Calculated properties

When Cd6S4TeSe (C222, #21) is calculated with DFT-PBE, the effective mass of electrons is 0.08 m_0. We ran DFT-PBE on a neutral Sb vacancy (site 1 of 2) in Al5P3Sb2 (R3m) (40-atom cell) and found that its average outward displacement of the defect's nearest neighbors is -0.160 angstrom and its displacement d_max of the most displaced host atom is 0.575 angstrom. In experiments on Mg0.25Zn0.75O (alloy, wurtzite, P63mc), the band gap is 3.8 eV (film, 300 K, optical absorption). We ran LDA (VWN) on ordered Mg0.25Zn0.75O (Pm, #6) and found that its calculated largest gap near E_F is 1.153 eV and its calculated HOMO-LUMO gap is 1.153 eV. When the point defect Si_{P} (site 5 of 5) in LiP5 (Pna21, #33) (1 of 20 replaced) is calculated with DFT-PBE, the calculated largest gap near E_F is 0.212 eV. We ran TPSS on the neutral point defect H_{i} in TaV4Cr (F-43m, #216) (simulation box of 24 atoms) and found that its average DOS within approximately ±0.4 eV of the Fermi level is 0.677 states/eV per atom. When Bi2Sb2STe4Se (Cm, #8) is calculated with PBE+D3(BJ), the formation energy from the elements is -0.23 eV atom⁻¹. We ran DFT-PBEsol on a (010)-oriented surface of InGaAl2P4 (Cm, #8) (slab thickness = 6.0 Å) and found that its electron affinity is 4.92 eV. Experimentally, MoSe2 (3-layer polytype, R3m) has an optical gap of 1.4 eV (nanostructure, 2 layers, 4 K, photoluminescence). We ran LDA (VWN) on 3R-molybdenum diselenide (R3m, #160) and found that its calculated E_gap is 0.70 eV. We ran DFT-PBE on a neutral Cd vacancy in a sheet of Cd2HgCl6 (27-atom cell) and found that its electron affinity is 7.65 eV. We ran MACE-MPA-0 (machine-learned potential) on the neutral point defect O_{i} in In3GaAl2N6 (Cm, #8) (36-atom cell, chemical potentials of the pure elements) and found that its defect formation energy is -0.13 eV. We ran SevenNet-l3i5 (machine-learned potential) on the (110) surface of zinc-blende BP (F-43m) (8.0 Å film) and found that its surface energy is 1.58 J/m². In the lab, In2S3 (I41/amd) shows a formation enthalpy of -356 kJ/mol. When ε-indium sulfide is calculated with rSCAN (remark: doubtful: it includes the strain energy of another functional's geometry), the formation energy from the elements is -0.74 eV atom⁻¹. We ran DFT-PBEsol on ZrTaMo2Si8 (C222, #21) and found that its average DOS within approximately ±0.4 eV of the Fermi level is 0.361 states/eV per atom. In experiments on Si0.5Ge0.5 (alloy, amorphous), the optical gap is 1.45 eV (film, hydrogenated a-Si,Ge:H, about 50 at.% Ge, glow discharge, Tauc plot). We ran DFT (r2SCAN) on the neutral point defect Si_{Ge} (site 1 of 5) in ordered Si0.5Ge0.5 (Cm, #8) (simulation box of 30 atoms) and found that its calculated largest gap near E_F is 0.862 eV and its calculated HOMO-LUMO gap is 0.862 eV. We ran DFT-PBE on a sheet of ZrNCl and found that its ionization potential is 6.45 eV. When a thin (001)-oriented layer of VPt2 (~13 Å thick, outermost Pt replaced by Ni) is calculated with vdW-DF, the WF is 4.45 eV. We ran DFT (LDA) on a (001)-oriented surface of anhydrite (calcium sulfate) (Cmcm, #63) (slab thickness = 14.0 Å) (remark: doubtful: it includes the strain energy of another functional's geometry) and found that its surface energy is 0.49 J/m². When a sheet of ZrSnSe2Te2 (P2/m) (2 layers) is calculated with PBE+D3(BJ), the average nearest-neighbor distance is 2.780 angstrom, the vertical distance between the top and bottom atoms is 10.29 angstrom and the average interlayer spacing is 6.542 angstrom. We ran PBE+D3(BJ) on the point defect Br_{S} (4-fold site) in a sheet of CaBiS2F (25% Br substitution) (remark: doubtful) and found that its WF is 5.71 eV. When the point defect Cl_{O} (next to 1 Ge and 2 Si) in ordered Ge0.5Si0.5O2 (Cmmm, #65) (1 of 16 replaced) is calculated with optB86b-vdW (remark: doubtful: the moment doesn't fit the electron count, so bands are partly filled on this k-mesh), the calculated largest gap near E_F is 1.950 eV and the calculated HOMO-LUMO gap is 0.000 eV. When In4GaSbAs4 (Imm2, #44) is calculated with DFT-PBEsol, the formation energy from the elements is -0.19 eV atom⁻¹. When the neutral point defect Mo_{W} in WMoS2Te2 (P-6m2, #187) (simulation box of 24 atoms) is calculated with hybrid DFT (HSE06), the calculated HOMO-LUMO gap is 0.074 eV. When the point defect Nb_{Ta} (site 1 of 3) in TiTa3C3 (R3m, #160) (1 of 12 replaced) is calculated with DFT-PBEsol, the average DOS within approximately ±0.4 eV of the Fermi level is 0.420 states/eV per atom. We ran MS2 on a (101)-oriented surface of gamma-stannous fluoride (slab thickness = 8.6 Å) and found that its ionization potential is 5.96 eV.